Computed values

* He (Fm-3m, cubic), at 4 GPa: HSE06+D3 (remark: doubtful: two programs disagree under rVV10) volume 8.4 Å^3/atom
* Sn₆TeSe (Pmm2, orthorhombic), +1.6% biaxial strain in the (010) plane: PET-OMAD-S (machine-learned potential) volume 28.6 Å^3/atom
* TiRuBi₂O₆ (C2/m, monoclinic): MACE-MPA-0 (machine-learned potential) volume 13.0 Å^3/atom
* C₈H₁₂Cl₄N₄O₂V₂ (P-1, triclinic), at 1 GPa: r2SCAN+D3(BJ) volume 11.9 Å^3/atom; vs measured: C8H12Cl4N4O2V2 (P-1) at ambient pressure: volume = 13.76 Å³/atom (120 K, diffraction)